| formula | symmetry | method | result | observed |
|---|---|---|---|---|
| Li2CuFeO4 | P2/m | HSE06 | sizes of the largest moments within atomic spheres (Fe) 4.03 μB; sizes of the largest moments within atomic spheres (Cu) 1.06 μB; sizes of the largest moments within atomic spheres (O) 0.41 μB | - |
| CsLiMoBr6 | C2 | r2SCAN+U+rVV10 | magnetisation 0.073 T | - |
| Ba2PdThO6 | Fm-3m | r2SCAN | mean Bader basin volume (Ba) 23.2 Å³; mean Bader basin volume (Pd) 10.7 Å³; mean Bader basin volume (Th) 16.6 Å³; mean Bader basin volume (O) 13.4 Å³ | - |
| CoS2 | Pnma | r2SCAN | volume 14.6 Å³ per atom | CoS2 (Pa-3): volume = 14.16 Å³/atom (295 K, diffraction) |
| La2NiCu5 | Cmcm | r2SCAN | field gradient Vzz (Ni) 5.75 ×10²¹ V/m²; field gradient's asymmetry (Ni) 0.58; quadrupole coupling size (Ni) 22.5 MHz; highest NQR line (Ni) 11.9 MHz | - |
| Pd6Sn2Sb | P-62m | r2SCAN | electrons per atom (filled shells, Sb 5s) 1.6; band centre from the Fermi level (filled shells, Sb 5s) -10.47 eV; electrons per atom (filled shells, Sb 5p) 3.3; band centre from the Fermi level (filled shells, Sb 5p) -4.72 eV | - |
| Ag5ZnIn | P4/mmm | r2SCAN | unscreened plasma energy of free electrons 8.39 eV; least unscreened plasma energy over polarisations 7.74 eV; lowest plasmon 7.20 eV; plasmonic quality −ε1/ε2 at 633 nm 4.0; sunlight absorbed by an opaque piece 12 %; daylight through a 10 nm film 46 % | - |
| CrNi5Pd2 | I4/mmm | r2SCAN | interband ε2 (3 eV) 13; interband ε2 (5 eV) 5.4 | - |
| PtZn5 | P-62m | r2SCAN | permittivity at 633 nm (ε1) -8.6; permittivity at 633 nm (ε2) 12 | - |
| TlTi2Cl6 | C2/m | r2SCAN+U+rVV10 shifted to the HSE06 gap | computed onset above band gap 0.00 eV; onset of direct absorption at 10 per μm 1.05 eV; direct absorption at 589 nm 0.11 per μm | - |
| Zr6CoRh5 | Immm | r2SCAN | mean Bader basin volume (Zr) 13.7 Å³; mean Bader basin volume (Co) 17.4 Å³; mean Bader basin volume (Rh) 22.2 Å³ | - |
| Mn2FeCo2IrAl2 | P-4m2 | r2SCAN | states at Fermi level with spin-orbit coupling 0.47 per eV per atom; cohesive energy with spin-orbit coupling 4.61 eV/atom | - |